Simulation summary

CrFeIr₂ in Pmmm, (001)-plane biaxial strain: +1% by MACE-MPA-0 (machine-learned potential) → volume 13.5 Å^3/atom
C₄H₈N₂O₂Se in P1̄ by r²SCAN+D4 → volume 9.7 Å^3/atom
Ba₂Br₆Sr in P6̄2m by vdW-DF3-opt2 → volume 31.7 Å^3/atom
Al₂Mn₇ in P3̄m1 by PET-OMat-S (machine-learned potential) → volume 11.6 Å^3/atom
C₇H₁₀Se₅ in P1 by r²SCAN+rVV10 → volume 13.0 Å^3/atom
In₂Pd₄Zr₃ in P3̄m1, at a pressure of 6 GPa by PBEsol → volume 17.2 Å^3/atom
HgMn₃S₂Se₂ in R3m by r2SCAN → volume 25.0 Å^3/atom
Ru₈V in I4/mmm by GFN1-xTB (tight binding) → volume 13.4 Å^3/atom
OS₂ScY in P4/nmm by MACE-MPA-0 (machine-learned potential) → volume 19.2 Å^3/atom
MoTiCSi in R3m, at 3 GPa by PBEsol → volume 12.6 Å^3/atom
tin antimonide in R3m by optB88-vdW → volume 35.5 Å^3/atom; vs expt.: SnSb (Fm-3m): volume = 28.79 Å³/atom (diffraction)
Hg₂S₂SeZn in C2 by rev-vdW-DF2 → volume 23.0 Å^3/atom
C₁₀H₆O₆ in C2/c by r²SCAN+D3(BJ) → volume 9.8 Å^3/atom; vs expt.: volume = 10.47 Å³/atom (296 K, diffraction)
iridium by MACE-MPA-0 (machine-learned potential) → volume 14.3 Å^3/atom; vs expt.: volume = 14.15 Å³/atom (diffraction)
Ga₁₂Mo in Im3̄ by BEEF-vdW → volume 17.7 Å^3/atom
omega-titanium by SCAN+rVV10 → volume 16.9 Å^3/atom; vs expt.: Ti (P63/mmc): volume = 17.66 Å³/atom (diffraction)
Hf₃S₄Se₄W in Cm, 33% unlike-species pairs, Cm ordering by r2SCAN → volume 23.1 Å^3/atom
uranium diantimonide in P4/nmm by LDA → volume 25.1 Å^3/atom; vs expt.: volume = 26.59 Å³/atom (diffraction)
Nb₁₁Ta in Cmmm by PBEsol → volume 17.5 Å^3/atom
mercuric sulfide in Pnma by r²SCAN+D3(BJ) → volume 24.7 Å^3/atom; vs expt.: HgS (F-43m): volume = 25.05 Å³/atom (diffraction)
AgAsCa in P6̄2m by PBEsol → volume 20.6 Å^3/atom; vs expt.: volume = 21.32 Å³/atom (diffraction)
CoGa₄Pd₃Sr₂ in P4̄m2 by PBEsol → volume 18.9 Å^3/atom
AgI₆Na in P1̄, (001)-plane biaxial strain: -0.75% by r2SCAN → volume 44.5 Å^3/atom
AgW in Pm3̄m, at a pressure of 9 GPa by MACE-MPA-0 (machine-learned potential) → volume 16.0 Å^3/atom